Calculated properties

PBE+D3(BJ) gives HAsSe₃ in R3̄, No. 148 a crystallographic density D_x of 5.848 g/cm^3, an average nearest-neighbor distance ⟨d_NN⟩ of 2.158 Å, a unit cell dimension a of 6.393 Å, a cell parameter along the c axis of 15.06 Å and an average distance from the Se site to the atoms in its nearest-neighbour shell of 2.029 Å.
DFT-PBEsol gives TaInS2 in P-6m2 a crystallographic density D_x of 7.368 g/cm^3, an average nearest-neighbor distance ⟨d_NN⟩ of 2.539 Å, a unit cell dimension a of 3.276 Å, a cell parameter along the c axis of 8.725 Å and a mean bond length between the Ta site and its 6 nearest neighbours of 2.451 Å.
DFT-PBE predicts that Li4ZrS3O in Cmc21 has a crystallographic density D_x of 2.405 g/cm^3, an average nearest-neighbor distance ⟨d_NN⟩ of 2.161 Å, a unit cell dimension a of 9.776 Å, a cell parameter along the b axis of 8.813 Å, a cell parameter along the c axis of 7.411 Å and an average distance from the Zr site to the atoms in its nearest-neighbour shell of 1.969 Å.
DFT-PBEsol gives Pt₃PdSi₄ in Pm, No. 6 a crystallographic density D_x of 11.27 g/cm^3, an average nearest-neighbor distance ⟨d_NN⟩ of 2.424 Å, a unit cell dimension a of 5.576 Å, a cell parameter along the b axis of 3.567 Å, a cell parameter along the c axis of 5.958 Å and a β angle of the conventional unit cell of 90.09 deg.
DFT-PBE predicts that KTaS₃ in R3c, No. 161 has a crystallographic density D_x of 4.464 g/cm^3, an average nearest-neighbor distance ⟨d_NN⟩ of 2.484 Å, a unit cell dimension a of 6.910 Å, a cell parameter along the c axis of 17.07 Å and a mean bond length between the K site and its 6 nearest neighbours of 3.311 Å.
DFT-PBE predicts that AlPb₂NbO₆ in Pmm2, No. 25 has a crystallographic density D_x of 8.259 g/cm^3, an average nearest-neighbor distance ⟨d_NN⟩ of 2.040 Å, a unit cell dimension a of 3.957 Å, a cell parameter along the b axis of 7.883 Å, a cell parameter along the c axis of 4.062 Å and a mean bond length between the Al site and its 5 nearest neighbours of 1.960 Å.
DFT-PBEsol gives MgCd₂HgS₄ in P1, No. 1 (P1 ordering, 67% unlike pairs) a crystallographic density D_x of 4.921 g/cm^3, an average nearest-neighbor distance ⟨d_NN⟩ of 2.488 Å, a unit cell dimension a of 7.850 Å, a cell parameter along the b axis of 8.193 Å and a cell parameter along the c axis of 9.768 Å.
DFT-PBE predicts that rock-salt ZnS in Fm-3m has a crystallographic density D_x of 4.867 g/cm^3, an average nearest-neighbor distance ⟨d_NN⟩ of 2.552 Å, a unit cell dimension a of 5.104 Å and a closest interatomic contact involving zinc of 2.552 Å. Measurements on ZnS (α (hexagonal), P63mc) find a density of 4.09 g/cm³ (theoretical density).
DFT-r2SCAN gives ordered AlP₀.₃₇₅As₀.₆₂₅ in P2, No. 3 a crystallographic density D_x of 3.234 g/cm^3, an average nearest-neighbor distance ⟨d_NN⟩ of 2.405 Å, a unit cell dimension a of 7.919 Å, a cell parameter along the b axis of 5.597 Å, a cell parameter along the c axis of 8.849 Å and a β angle of the conventional unit cell of 116.6 deg.
DFT-PBEsol gives zinc-blende SiGe in F-43m (-0.8% biaxial strain in the (001) plane) a crystallographic density D_x of 3.977 g/cm^3, an average nearest-neighbor distance ⟨d_NN⟩ of 2.390 Å, a shortest Ge nearest-neighbour distance of 2.390 Å, a largest Ge–ligand distance in the first coordination shell of 2.390 Å and an ε_zz (z normal to the (001) plane) of 0.604 %.
DFT-PBE gives ordered In₀.₅Al₀.₅Sb in R3m, No. 160 a crystallographic density D_x of 4.834 g/cm^3, an average nearest-neighbor distance ⟨d_NN⟩ of 2.735 Å, a unit cell dimension a of 4.538 Å, a cell parameter along the c axis of 22.26 Å and a mean bond length between the Al site and its 4 nearest neighbours of 2.732 Å.
DFT-PBEsol predicts that ordered Na₀.₇₅Li₀.₂₅Br in P4̄3m, No. 215 has a crystallographic density D_x of 2.564 g/cm^3, an average nearest-neighbor distance ⟨d_NN⟩ of 2.650 Å, a unit cell dimension a of 6.351 Å and a mean bond length between the Br site and its 4 nearest neighbours of 2.755 Å.
DFT-PBE predicts that Be₄CuAl in F4̄3m, No. 216 (-4.5% equibiaxial strain in (110)) has a crystallographic density D_x of 3.915 g/cm^3, an average nearest-neighbor distance ⟨d_NN⟩ of 2.198 Å, a shortest Cu nearest-neighbour distance of 2.415 Å, a largest Cu–ligand distance in the first coordination shell of 2.655 Å and an ε_zz (z normal to the (110) plane) of 2.058 %.
PBE+D3(BJ) gives Al₃B₅Sb₈ in Pm, No. 6 a crystallographic density D_x of 5.428 g/cm^3, an average nearest-neighbor distance ⟨d_NN⟩ of 2.237 Å, a unit cell dimension a of 6.818 Å, a cell parameter along the b axis of 3.660 Å, a cell parameter along the c axis of 13.80 Å and a β angle of the conventional unit cell of 99.92 deg.
DFT (LDA) predicts that NbSi7C8 in P3m1 has a crystallographic density D_x of 3.757 g/cm^3, an average nearest-neighbor distance ⟨d_NN⟩ of 1.893 Å, a unit cell dimension a of 3.091 Å, a cell parameter along the c axis of 20.59 Å and a mean bond length between the Nb site and its 4 nearest neighbours of 2.054 Å.
DFT-PBEsol gives ScNi₅ in P6/mmm, No. 191 a crystallographic density D_x of 7.596 g/cm^3, an average nearest-neighbor distance ⟨d_NN⟩ of 2.410 Å, a unit cell dimension a of 4.676 Å, a cell parameter along the c axis of 3.907 Å and a mean bond length between the Sc site and its 18 nearest neighbours of 2.931 Å. Experiment gives it a = 4.69, c = 3.887 Å (diffraction).
DFT-PBE predicts that rocksalt LiF (+0.5% axial strain in the [001] direction) has a crystallographic density D_x of 2.570 g/cm^3, an average nearest-neighbor distance ⟨d_NN⟩ of 2.027 Å, a shortest Li nearest-neighbour distance of 2.027 Å, a largest Li–ligand distance in the first coordination shell of 2.040 Å and a mean lateral strain ε_lat of -0.142 %. Experiment gives unstrained LiF (rock-salt, Fm-3m) a density of 2.6 g/cm³.
DFT-r2SCAN gives BaSrPb₂O₆ in Pmma, No. 51 (Pmma ordering, 67% unlike pairs) a crystallographic density D_x of 7.931 g/cm^3, an average nearest-neighbor distance ⟨d_NN⟩ of 2.255 Å, a unit cell dimension a of 8.461 Å, a cell parameter along the b axis of 5.997 Å and a cell parameter along the c axis of 6.069 Å.
DFT-r2SCAN predicts that ordered AgSn₀.₅Si₀.₅ in Pmn2₁, No. 31 has a crystallographic density D_x of 7.523 g/cm^3, an average nearest-neighbor distance ⟨d_NN⟩ of 2.678 Å, a unit cell dimension a of 3.735 Å, a cell parameter along the b axis of 6.427 Å, a cell parameter along the c axis of 6.667 Å and a mean bond length between the Ag site and its 9 nearest neighbours of 2.865 Å.
DFT-PBEsol gives body-centered cubic Nb a crystallographic density D_x of 8.822 g/cm^3, an average nearest-neighbor distance ⟨d_NN⟩ of 2.832 Å, a unit cell dimension a of 3.270 Å and a mean bond length between the Nb site and its 8 nearest neighbours of 2.832 Å. Experimentally, Nb (Im-3m) has a density of 8.55 g/cm³ (cubic) and a = 3.301 Å (bcc, 298 K).
DFT-PBE predicts that WS₃ in P4/nmm, No. 129 has a crystallographic density D_x of 3.580 g/cm^3, an average nearest-neighbor distance ⟨d_NN⟩ of 2.228 Å, a unit cell dimension a of 6.368 Å and an average distance from the S site to the atoms in its nearest-neighbour shell of 2.287 Å.
DFT-PBE predicts that TlAlSiO₄ in P6₃, No. 173 has a crystallographic density D_x of 4.915 g/cm^3, an average nearest-neighbor distance ⟨d_NN⟩ of 1.856 Å, a unit cell dimension a of 5.320 Å, a cell parameter along the c axis of 8.918 Å and a mean bond length between the Tl site and its 9 nearest neighbours of 3.096 Å.
DFT-PBEsol gives B2 MgAg in Pm3̄m, No. 221 a crystallographic density D_x of 6.195 g/cm^3, an average nearest-neighbor distance ⟨d_NN⟩ of 2.844 Å, a unit cell dimension a of 3.284 Å and a mean bond length between the Ag site and its 8 nearest neighbours of 2.844 Å. Measurements on it find a density of 6.013 g/cm³ (beta', single crystal, 350 K) and a = 3.305 Å (CsCl type (B2)).
DFT-PBEsol gives Sn2CGe in R3m a crystallographic density D_x of 6.134 g/cm^3, an average nearest-neighbor distance ⟨d_NN⟩ of 2.339 Å, a unit cell dimension a of 3.918 Å, a cell parameter along the c axis of 39.36 Å and an average distance from the Sn site to the atoms in its nearest-neighbour shell of 2.386 Å.